DFT results

Q: What does SevenNet-0 (machine-learned potential) give for tetragonal BaCu2EuF2Se2 (P4mm, tetragonal) (superlattice, 1/1 stacking)?
A: The ΘD (elastic) is 218.7 K.

Task: estimate the DFT-PBEsol result for rhombohedral Cr3Ge2Mo3 (R-3, rhombohedral) (superlattice, 2/2 stacking).
Answer: ΘD (elastic) 527.0 K

Task: estimate the PET-MAD-S 1.6 (machine-learned potential) result for monoclinic Cu4GeS6Ti (Cm, monoclinic).
Answer: ΘD (elastic) 302.2 K

Q: What does PET-OMat-S (machine-learned potential) give for monoclinic CoPdSi2 (P2_1, monoclinic)?
A: The ΘD (elastic) is 389.4 K.

Q: What does DFT-r2SCAN give for AlGaN2 (P3m1) (1 + 1 superlattice)?
A: The ΘD (elastic) is 756.2 K.

Task: estimate the SevenNet-l3i5 (machine-learned potential) result for La2Lu2SiGeO (I4mm) (1 + 1 superlattice).
Answer: ΘD (elastic) 246.7 K

Q: What does PET-OMAD-S+D3(BJ) (machine-learned potential) give for rhombohedral BiInSeTe (R3m, rhombohedral) (superlattice, 1/1 stacking)?
A: The ΘD (elastic) is 161.0 K.

Q: What does DFT-PBEsol give for tetragonal TaTiW2 (P4/mmm, tetragonal) (superlattice, 1/1 stacking)?
A: The ΘD (elastic) is 286.4 K.

Task: estimate the MACE-MPA-0 (machine-learned potential) result for monoclinic BaO4Sr (C2/m, monoclinic) (superlattice, 1/1 stacking).
Answer: ΘD (elastic) 368.3 K

Q: What does DFT-PBEsol give for monoclinic CuGeNiZn2 (P2/c, monoclinic) (superlattice, 2/2 stacking)?
A: The ΘD (elastic) is 384.1 K.

Q: What does PET-OMat-S (machine-learned potential) give for tetragonal Ge2Ni2PdPt (P4mm, tetragonal) (superlattice, 1/1 stacking)?
A: The ΘD (elastic) is 266.9 K.

Q: What does PET-OMat-S (machine-learned potential) give for tetragonal GeSiY (I-4m2, tetragonal) (superlattice, 1/1 stacking)?
A: The ΘD (elastic) is 259.0 K.

Task: estimate the PET-OMat-S (machine-learned potential) result for orthorhombic CeGdNiZn3 (Pmm2, orthorhombic) (superlattice, 1/1 stacking).
Answer: ΘD (elastic) 222.5 K

Task: estimate the PET-OMat-S (machine-learned potential) result for monoclinic MnP4Ru (P2/m, monoclinic).
Answer: ΘD (elastic) 615.0 K

Task: estimate the DFT-r2SCAN result for tetragonal GeSi2Sn (P-4m2, tetragonal) (superlattice, 2/2 stacking).
Answer: ΘD (elastic) 393.2 K

Task: estimate the PET-OMat-S (machine-learned potential) result for hexagonal Ni6SbSn (P-6m2, hexagonal) (superlattice, 1/1 stacking).
Answer: ΘD (elastic) 353.9 K

Task: estimate the MACE-MPA-0 (machine-learned potential) result for monoclinic GaNb2O8Sc (P2, monoclinic) (superlattice, 1/1 stacking).
Answer: ΘD (elastic) 502.5 K

Q: What does DFT-PBEsol give for orthorhombic AgGaSSe (Pmm2, orthorhombic) (superlattice, 1/1 stacking)?
A: The ΘD (elastic) is 230.6 K.

Task: estimate the rVV10 result for trigonal PdSeTe (P3m1, trigonal) (superlattice, 1/1 stacking).
Answer: ΘD (elastic) 192.3 K
Measurements on PdSeTe (alloy, CdI2-type 1T, Se/Te disordered, P-3m1) find a Debye temperature of 213 K (calorimetric, specific heat).

Task: estimate the DFT-PBEsol result for orthorhombic AsGd2O8V (Pmma, orthorhombic) (superlattice, 2/2 stacking).
Answer: ΘD (elastic) 406.8 K

Q: What does PET-MAD-S 1.6 (machine-learned potential) give for monoclinic BaCuLaSe3 (P2_1/m, monoclinic)?
A: The ΘD (elastic) is 219.0 K.

Task: estimate the PET-MAD-S 1.6 (machine-learned potential) result for Sc2ZnSe (Cmcm).
Answer: ΘD (elastic) 341.7 K

Task: estimate the DFT-PBEsol result for orthorhombic LaOs4Y (Pmma, orthorhombic) (superlattice, 2/2 stacking).
Answer: ΘD (elastic) 172.9 K

Task: estimate the PET-OMat-S (machine-learned potential) result for trigonal Mg2PbSe2SnTe2 (P3m1, trigonal) (superlattice, 1/1 stacking).
Answer: ΘD (elastic) 136.1 K